Calculations on a neutral Sr vacancy in SrZnC2N4 (P21/m) (32-atom cell) with DFT-LDA (remark: doubtful) yield a net μ$_{spin}$ per cell of 0.228 μ_B and a maximum site-projected spin moment of 0.073 μ_B.

With r2SCAN+rVV10, we obtain for the (11-20) surface of PdNiF6 (R-3) (7.4 Å film) a magnetic moment per atom of 0.25 μ_B/atom.

With SCAN+rVV10, we obtain for Mg4AlNbO8 (F-43m) a calculated maximum bandgap in the neighbourhood of the Fermi energy of 4.105 eV and a calculated E$_{gap}$ (HOMO-LUMO) of 4.105 eV.

Calculations on Sc$_{5}$SnBi$_{4}$(110) (I4/m, no. 87) (slab thickness = 13.2 Å) with hybrid DFT (HSE06) yield an electron work function of 4.55 eV.

Calculations on BaScAuTe$_{3}$ (P2$_{1}$/m, no. 11) with DFT (r2SCAN) yield a mean atomic volume of 31.4 Å³/atom.

With hybrid DFT (HSE06), we obtain for $\mathrm{Fe_{V}}$ (site 4 of 5) in V$_{12}$AuSi$_{3}$ (Pmmm, no. 47) (1/24 substitution) (remark: doubtful: it includes the strain energy of another functional's geometry) a substitutional energy of 1.58 eV.

Calculations on Rb$_{2}$VF$_{5}$ (Immm, no. 71) with DFT (PBEsol) yield a lattice parameter along the a axis of 3.939 Å, a lattice parameter b of 6.327 Å, a c lattice constant of 11.58 Å, a density of 3.648 g cm⁻³, a nearest-neighbor distance averaged over all atoms of 2.137 Å and a mean V–neighbor distance (6 nearest neighbors) of 1.942 Å.

With TM, we obtain for neutral $\mathrm{Pd_{Al}}$ (next to 6 Al, 2 Pd and 6 Ru) in Ru$_{3}$PdAl$_{4}$ (Pmmm, no. 47) (supercell size: 32 atoms, reference: pure elements) (remark: doubtful: it includes the strain energy of another functional's geometry) an energy of formation of 2.29 eV.

Calculations on A15 V$_{3}$Pd with MACE-MPA-0 (machine-learned potential) yield a mean atomic volume of 13.8 Å³/atom. In experiments on it, the volume is 13.96 Å³/atom (diffraction).

With DFT-LDA, we obtain for SrLaCu$_{2}$Sb$_{2}$(11$\bar{2}$0) (P$\bar{3}$m1, no. 164) (slab thickness = 6.6 Å) an electron work function of 3.59 eV.

With r2SCAN+SOC, we obtain for $\mathrm{Zn_{Si}}$ (next to 6 Ni and 2 Si) in PtNi$_{3}$Si$_{4}$ (P2$_{1}$/m, no. 11) (1/16 substitution) (remark: doubtful: it includes the strain energy of another functional's geometry) a substitutional energy of 0.29 eV.

With PET-OMat-S (machine-learned potential), we obtain for a neutral S vacancy (next to 1 Ni and 2 Ta) in a sheet of NiTa2S6 (27-atom cell, from the pure elements) an energy of formation of 2.13 eV.

With r2SCAN+rVV10, we obtain for bismuth vanadium tetraoxide (BiVO$_{4}$) (Pbcn, no. 60) an E$_{f}$ of -2.16 eV/atom.

Calculations on Cd substituting for Ta in Ta3Sn (Pm-3n) (1 in 24) with DFT (PBEsol) yield an electronic DOS in a window of about ±0.4 eV centered on the Fermi energy of 0.798 states/eV per atom.

With DFT (PBEsol), we obtain for In2Al3P4Sb (R3m) an isotropic aggregate V$_{S}$ of 3.046 km s⁻¹ and a Debye temperature Θ$_{D}$ from the average sound velocity of 350.1 K.

Calculations on a neutral K vacancy in elpasolite-type K2LiFeF6 (Fm-3m) (30-atom cell) with r2SCAN+rVV10 yield a net μ$_{spin}$ per cell of 14 μ_B and a maximum site-projected spin moment of 4.113 μ_B.

With GAM, we obtain for a neutral Li vacancy (site 2 of 2) in LiFeO3 (P1) (30-atom cell) (remark: not the ground state) a calculated maximum bandgap in the neighbourhood of the Fermi energy of 0.298 eV and a calculated E$_{gap}$ (HOMO-LUMO) of 0.085 eV.

Calculations on HfTiN$_{2}$ (R3m, no. 160) with TASK yield an electronic DOS in a window of about ±0.4 eV centered on the Fermi energy of 0.330 states/eV per atom.

Calculations on Sb$_{4}$Te$_{4}$SeS$_{3}$ (P1, no. 1) with PET-OMAD-S+D3(BJ) (machine-learned potential) yield a Debye temperature Θ$_{D}$ from the average sound velocity of 189.9 K.

Calculations on Cs$_{2}$Tl$_{3}$Cl$_{5}$(010) (C2/m, no. 12) (slab thickness = 4.6 Å) with optB88-vdW (remark: doubtful: it includes the strain energy of another functional's geometry) yield a specific surface energy of 0.22 J/m^2.

With DFT (r2SCAN), we obtain for K2Sc2TeSeS2 (Cm, no. 8) a density of 3.498 g cm⁻³, a nearest-neighbor distance averaged over all atoms of 2.822 Å, a lattice parameter along the a axis of 15.30 Å, a lattice parameter b of 3.990 Å, a c lattice constant of 6.891 Å and a conventional-cell β of 97.92 deg.

Calculations on Zr$_{3}$Pt$_{2}$AuAl$_{3}$(10$\bar{1}$0) (P$\bar{6}$2m, no. 189) (slab thickness = 5.9 Å) with PET-MAD-S 1.6 (machine-learned potential) yield a specific surface energy of 2.12 J/m^2.

With BEEF-vdW, we obtain for a neutral Ni-on-Hf antisite in Hf3Rh3Ni2B (P-62m) (27-atom cell, from the pure elements) (remark: doubtful: it includes the strain energy of another functional's geometry) an energy of formation of 1.73 eV.

Calculations on neutral $\mathrm{V_{Sn}}$ (4-fold site) in Ba$_{2}$ScPd$_{4}$Sn$_{3}$ (P$\bar{4}$m2, no. 115) (cell size N$_{atoms}$ = 30) with DFT (r2SCAN) yield a mean radial shift ⟨Δr⟩ of the defect's first neighbours (negative if inward) of 0.059 Å and a displacement d$_{max}$ of the most displaced host atom of 0.060 Å.

With rVV10, we obtain for a neutral Mn vacancy in MnGeCl4 (C2/m) (36-atom cell) a calculated maximum bandgap in the neighbourhood of the Fermi energy of 0.544 eV and a calculated E$_{gap}$ (HOMO-LUMO) of 0.061 eV.

Calculations on Co$_{3}$Ni(111) (Pm$\bar{3}$m, no. 221) (slab thickness = 10.0 Å) with DFT-LDA (remark: doubtful) yield a spin polarization near E$_{F}$ of -65.80 %.

Calculations on TiIrO4 (I41md) with DFT (r2SCAN) yield a lattice parameter along the a axis of 6.508 Å, a c lattice constant of 6.003 Å, a density of 7.943 g cm⁻³, a nearest-neighbor distance averaged over all atoms of 1.938 Å and a shortest interatomic distance of 1.918 Å.

With r2SCAN+rVV10, we obtain for a two-dimensional structure of Mg$_{2}$BrI$_{3}$ (Pm, no. 6) (3 ML) an E$_{vac}$ − E$_{CBM}$ of 2.45 eV.

With r2SCAN+rVV10, we obtain for Hf$_{3}$Ni$_{2}$Si$_{4}$ (C2/m, no. 12) a mean atomic volume of 14.8 Å³/atom.

With hybrid DFT (HSE06), we obtain for ReFeP(010) (Pnma, no. 62) (slab thickness = 7.5 Å) an electronic DOS in a window of about ±0.2 eV centered on the Fermi energy of 0.290 states/eV per atom, a spin polarization near E$_{F}$ of 6.45 % and a maximum site-projected spin moment of 2.621 μ_B.

With r2SCAN+SOC, we obtain for Sc$_{2}$PdAu(110) (P4/mmm, no. 123) (slab thickness = 9.4 Å) an electron work function of 3.51 eV.

Calculations on neutral $\mathrm{V_{Zr}}$ (site 2 of 4) in Zr$_{8}$CN$_{7}$ (P4/mmm, no. 123) (supercell size: 32 atoms, reference: pure elements) with SevenNet-0 (machine-learned potential) yield an energy of formation of 3.94 eV.